{"formula": "In2TeSe", "sg": "R3m", "case": "at 2 GPa", "xc": "PBE0@PBE", "calculated Eg [eV]": 1.02}
{"formula": "AlInSe2Te", "sg": "R3m", "xc": "PBE+D3(BJ)", "density [g/cm^3]": 5.781, "mean NN distance [Å]": 2.701, "length of lattice vector a [Å]": 3.834, "cell parameter along the c axis [Å]": 28.92, "average of the 6 shortest interatomic distances from the Al site [Å]": 2.642}
{"formula": "BaSrTi2O6", "sg": "Cm", "case": "+3% biaxial strain in the (001) plane", "xc": "PBE", "length of lattice vector a [Å]": 5.850, "b [Å]": 5.829, "cell parameter along the c axis [Å]": 7.800, "density [g/cm^3]": 5.203, "mean NN distance [Å]": 2.044, "minimum distance from Sr to its nearest neighbors [Å]": 2.619}
{"formula": "MoS₂", "case": "2D form, strained +4% along both in-plane axes", "xc": "non-SCC DFTB+LJ (tight binding)", "calculated smallest direct gap [eV]": 1.193}
{"formula": "WMoS2Se2", "sg": "P-6m2", "xc": "PET-MAD-S 1.6+D3(BJ) (machine-learned potential)", "volume per atom [Å³ per atom]": 19.2}
{"formula": "diamond-cubic Ge", "sg": "Fd-3m", "xc": "PBE", "Hill shear modulus [GPa]": 43.36, "polycrystalline Young's modulus (Hill) [GPa]": 105.1, "energy relative to the P63/mmc phase [meV/atom]": -7.67, "Poisson's ratio (Hill)": 0.211, "empirically estimated Vickers hardness [GPa]": 6.548, "polycrystalline longitudinal sound velocity [km s⁻¹]": 4.854, "experiment": "shear modulus 52 GPa (300 K, sqrt(C44(C11-C12)/2) from single-crystal constants), Young's modulus 132 GPa, Poisson's ratio 0.207 (isotropic average of measured elastic constants), Knoop hardness 800 kgf/mm² (diamond, 298 K), longitudinal speed of sound 5400 m/s, or 5.4 km/s"}
{"formula": "PbZrO3", "sg": "Amm2", "case": "-1.2% biaxial strain in the (001) plane", "xc": "HSEsol", "calculated smallest direct gap [eV]": 3.905}
{"formula": "TiTeO₄", "sg": "Cmmm, orthorhombic", "xc": "PBE", "calculated smallest direct gap [eV]": 0.953}
{"formula": "Ti₂SiGe", "sg": "P2/m, monoclinic", "xc": "PBEsol", "DOS near EF (about ±0.2 eV) [states/eV per atom]": 0.571, "mean Fermi speed [10⁵ m/s]": 3.555}
{"formula": "cubic antiperovskite La₃AlN", "case": "P = 1 GPa", "xc": "PET-MAD-S 1.6 (machine-learned potential)", "volume per atom [Å³ per atom]": 25.7}
{"formula": "NaInS₂", "sg": "R3̄m, rhombohedral", "xc": "PBE", "calculated Eg [eV]": 1.83, "experiment": "band gap 2.3 eV"}
{"formula": "Li₂PbSi", "sg": "P6₃/mmc, hexagonal", "xc": "PBE", "remark": "doubtful", "DOS near EF (about ±0.2 eV) [states/eV per atom]": 0.359}
{"formula": "Mn₂FeCo", "sg": "P4mm, tetragonal", "case": "biaxially strained by -0.75% in the (110) plane", "xc": "PBE", "net magnetization [μ_B/atom]": 1.70}
{"formula": "NiCuSnBi", "sg": "Pmm2, orthorhombic", "xc": "PBEsol", "remark": "doubtful: it includes the strain energy of another functional's geometry", "formation enthalpy [eV atom⁻¹]": -0.06}
{"formula": "Li₂HfO₃", "sg": "C2/m, monoclinic", "xc": "LDA", "average of the 6 shortest interatomic distances from the Hf site [Å]": 2.058}
{"formula": "YAl₃N₄", "sg": "P3m1, trigonal", "xc": "LDA", "volume per atom [Å³ per atom]": 11.8}